First-principles data

r²SCAN+SOC predicts that rhombohedral Y2AgC (R-3m) has a volume per atom of 21 Å^3/atom.
rVV10 gives orthorhombic CrIrTe (Cmcm) a volume per atom of 21 Å^3/atom.
DFT-r2SCAN predicts that orthorhombic Mg3WN3 (Cmcm) has a min. optical phonon freq. at Γ (imag. as negative) of 109.3 cm-1.
r²SCAN+D3(BJ) gives trigonal Mg2Ga2S3Te2 (P-3m1) a min. optical phonon freq. at Γ (imag. as negative) of 37.13 cm-1.
r²SCAN+rVV10 predicts that orthorhombic HfTiPt2W2 (Imm2) has a DOS within ~0.2 eV of E_F of 0.955 states/eV per atom.
EAM (force field) predicts that ZrPd3 (I4/mmm) has a K_0 of 160 GPa.
In the lab, CuTe (Pmmn) shows a = 3.154, b = 4.093, c = 6.962 Å (vulcanite, orthorhombic Pmmn, on the paper's own axes) and a density of 7.09 g/cm³ (orthorhombic, 298 K). r²SCAN+D3(BJ) predicts that vulcanite CuTe (Pmmn) has an a-axis lattice constant of 3.205 Å, a unit-cell parameter b of 3.974 Å, a c-axis length of 7.040 Å, a ρ_calc of 7.081 g/cm^3 and an average nearest-neighbor distance ⟨d_NN⟩ of 2.582 Å.
evGW0@r²SCAN gives rhombohedral KCuF2 (R-3m) a computed lowest direct band-gap energy E_dir of 6.172 eV.
rev-vdW-DF2 gives tetragonal Ga2PN (P4/mmm) (under biaxial strain of +2.4% in the (001) plane) a DOS within ~0.2 eV of E_F of 0.511 states/eV per atom, an average Fermi velocity of 4.907 10⁵ m/s and a direction-averaged in-plane stress σ_ip (positive for tension) of 5.089 GPa.
mBJ predicts that tetragonal AuCu2VSe4 (P-42m) has a computed VBM–CBM gap of 0.9 eV.
AM05 gives Sc2Zr2FeRuCo2 (I4mm) (+2.4% biaxial strain in the (001) plane) a DOS within ~0.2 eV of E_F of 0.430 states/eV per atom, an energy relative to the unstrained structure of 17.38 meV atom⁻¹ and a direction-averaged in-plane stress σ_ip (positive for tension) of 7.476 GPa.
DFT-HSE06 gives cubic W2VMo (Fm-3m) an E_form of -0.1 eV/atom.
SevenNet-0 (machine-learned potential) predicts that ZnMoN2 (P63/mmc) (remark: without LO-TO splitting) has a highest Γ-point phonon frequency of 802 cm-1.
DFT-HSE06 predicts that GaAl2As3 (P3m1) (-1% biaxial strain in the (10-10) plane) has a computed lowest direct band-gap energy E_dir of 2.042 eV.
DSH predicts that cubic KLi3O2 (Pn-3m) has a computed VBM–CBM gap of 5.7 eV.
r²SCAN+D3(BJ) gives trigonal TiSn3S6Te2 (P3m1) (uniaxial strain ∥ [11-20]: -1.5%) (remark: without LO-TO splitting) a highest Γ-point phonon frequency of 356 cm-1.
TASK gives GaAl2As2Sb (P3m1) a direction-averaged hole mass m_h (harmonic mean) of 0.244 m₀.
optPBE-vdW gives tetragonal ScZrN2 (P4/mmm) (uniaxial strain ∥ [110]: -1%) a volume per atom of 12 Å^3/atom.
MACE-MPA-0 (machine-learned potential) gives rhombohedral In4Al3As2Sb5 (R3m) a volume per atom of 31 Å^3/atom.
AM05 gives orthorhombic manganese orthostannate (Cmmm) a computed VBM–CBM gap of 0.7 eV.
DFT-HSE06 gives tetragonal HfZr2PbO8 (I-42m) (at 10 GPa) a computed lowest direct band-gap energy E_dir of 3.821 eV.
r²SCAN+D3(BJ) predicts that trigonal HfW2S6 (P-31m) has a min. optical phonon freq. at Γ (imag. as negative) of -96.47 cm-1.
LC-ωPBE predicts that orthorhombic BeCd3Te4 (Amm2) has a volume per atom of 30 Å^3/atom.
vdW-DF3-opt2 predicts that orthorhombic Cu2ZnSiSe2Te2 (Fmm2) has an E_form of -0.2 eV/atom.